DFT results

Formula	Space group	System	Method	Remark	Result	experimental value
Zr3Al	Pm-3m	(111) surface, 7.6 Å film	GGA-PBE	-	electronic DOS in a window of about ±0.2 eV centered on the Fermi energy 1.813 states/eV per atom	-
CsKSe3	Cmc21	-	GGA-PBE	-	volumetric mass density 3.741 g/cm³; average nearest-neighbor distance ⟨dNN⟩ 2.845 Å; cell parameter a 8.109 Å; unit-cell parameter b 10.93 Å; cell length c 8.191 Å; average distance from Cs to its 8 nearest neighbors 3.704 Å	-
ordered LiGa0.5Al0.5O2 (010) surface	C2/m	5.7-Å-thick slab	SevenNet-0 (machine-learned potential)	-	surface energy per unit area 1.50 J m-2	-
Si2CGe	P3m1	neutral point defect V_{Si} (site 5 of 6), 36-site supercell	revTPSS	-	electronic DOS in a window of about ±0.4 eV centered on the Fermi energy 0.252 states/eV per atom	-
ordered In0.4Ga0.6Sb	Cm	neutral point defect V_{Sb} (site 1 of 5), 30-site supercell	r²SCAN	-	average outward relaxation of the first-neighbor shell around the defect -0.238 Å; max. displacement of host atoms 0.681 Å	-
InAl2P2As	P3m1	-	r²SCAN0	-	theoretical max. energy gap near EF 3.141 eV; theoretical gap between the highest occupied and lowest unoccupied levels 3.141 eV	-
W2MoCrC4	Pmm2	Re substituting for W (site 1 of 2), 12.5% Re	r²SCAN	-	cell parameter a 2.876 Å; unit-cell parameter b 5.563 Å; cell length c 4.960 Å; mean dopant–neighbour distance over the 6 closest atoms 2.181 Å; volumetric strain based on volume per atom -0.364 %	-
TiHfCN	R-3m	neutral point defect C_{i}, 32-site supercell	r²SCAN	-	electronic DOS in a window of about ±0.4 eV centered on the Fermi energy 0.299 states/eV per atom	-
Ta2NbC3	P-6m2	neutral point defect V_{Nb}, pure-element reservoirs, 36-atom supercell	PET-OMAD-S (machine-learned potential)	-	formation enthalpy 5.15 eV	-
KSbO2	C2/c	(001) surface, 6.9 Å film	PBE+D3(BJ)	-	theoretical bandgap 1.89 eV	-
hexagonal Y2O3 (11-20) surface	P-3m1	3.7-Å-thick slab	GGA-PBE	-	theoretical bandgap 2.77 eV	bulk Y2O3 (Ia-3): band gap = 5.6 eV (approximate)
alpha-Bi2Se3	-	isolated sheet, 2-layer slab	vdW-DF	-	theoretical bandgap 0.63 eV	Bi2Se3 (tetradymite-type, 2 quintuple layers, R-3m): optical gap = 0.8 eV (few layers, film, 2 layers, optical absorption)
cubic GaP (110) surface	-	7.7-Å-thick slab	r²SCAN	-	E_vac − E_VBM 5.64 eV	ionisation energy = 6.01 eV ((110) face)
RuCo2 (0001) surface	P-3m1	18.3-Å-thick slab	GGA-PBE	not the ground state; doubtful: it includes the strain energy of another functional's geometry	surface energy per unit area 2.32 J m-2	-
Al2Cu	-	(001) slab, t_film ≈ 13 Å, surface ∥ parent {111}_cubic	GGA-PBEsol	-	theoretical bandgap 0.00 eV	-
Al4P3As	Amm2	neutral P vacancy (site 2 of 2), under -1.2% of biaxial strain in the (001) plane, 32-atom cell, from the pure elements	LDA	-	formation enthalpy 3.99 eV	-
2H-SiC (10-10) surface	P63mc	5.4 Å film with H-terminated surfaces	GGA-PBE	-	theoretical bandgap 3.45 eV	bulk SiC (2H, P63mc): band gap = 3.2 eV
ordered CaHf0.5Zr0.5S3	R3	-	GGA-PBE	-	theoretical max. energy gap near EF 1.639 eV; theoretical gap between the highest occupied and lowest unoccupied levels 1.639 eV	-
Na2CuTiS4	P-6m2	-	AM05	-	electronic DOS in a window of about ±0.4 eV centered on the Fermi energy 0.536 states/eV per atom	-
ordered Sn1.5Si1.5N4	P-6	point defect Bi_{Si}, substituted fraction x = 1/6	LDA	doubtful: the k-mesh, or the interpolation on it, may be too coarse	net spin magnetization integrated over the cell 0.333 Bohr magnetons; maximum local spin moment 0.086 Bohr magnetons	-
ordered GaP0.4As0.6	Cm	neutral point defect As_{P}, 30-site supercell	r²SCAN	-	theoretical gap between the highest occupied and lowest unoccupied levels 1.392 eV	-
ordered MgS0.5Se0.5 (11-20) surface	P3m1	10.3-Å-thick slab	PBE+D3(BJ)	doubtful: it includes the strain energy of another functional's geometry	surface energy per unit area 0.70 J m-2	-
MgAg2	Immm	-	LDA	-	lowest q = 0 optical phonon frequency ν_opt (minus sign if imaginary) 113.0 cm⁻¹	-
B2 CoGa	Pm-3m	point defect Cu_{Ga}, substituted fraction x = 1/16	r²SCAN+rVV10	-	electronic DOS in a window of about ±0.4 eV centered on the Fermi energy 0.500 states/eV per atom	-
ordered Sc0.6Al0.4N	C2/m	-	r²SCAN	-	CBM effective mass 0.36 m_e	-
HfSn4S10	C2/m	isolated sheet, 2-layer slab	r²SCAN+rVV10	doubtful: the k-mesh, or the interpolation on it, may be too coarse	E_vac − E_VBM 6.98 eV	-
ordered In0.8Al0.2P0.8As0.2	Cm	neutral point defect As_{i}, 30-site supercell	HSE	doubtful	net spin magnetization integrated over the cell 0.000 Bohr magnetons; maximum local spin moment 0.000 Bohr magnetons	-
D022 NbPd3 (100) surface	I4/mmm	3.9-Å-thick slab	r²SCAN	doubtful: it includes the strain energy of another functional's geometry	surface energy per unit area 2.13 J m-2	-
In4P3As	Amm2	-	HSEsol	-	theoretical max. energy gap near EF 0.831 eV; theoretical gap between the highest occupied and lowest unoccupied levels 0.831 eV	-
ordered Sb2Se0.5STe1.5	Cm	-	GGA-PBEsol	-	formation enthalpy -0.17 eV atom⁻¹	-
MnHgTe2 (11-20) surface	R3m	9.1-Å-thick slab	GGA-PBE	not the ground state; doubtful	electronic DOS in a window of about ±0.2 eV centered on the Fermi energy 0.057 states/eV per atom; spin polarisation near the Fermi level -30.06 %	-
CdZn2Te3	P3m1	-	r²SCAN	-	cell parameter a 4.418 Å; cell length c 10.90 Å	-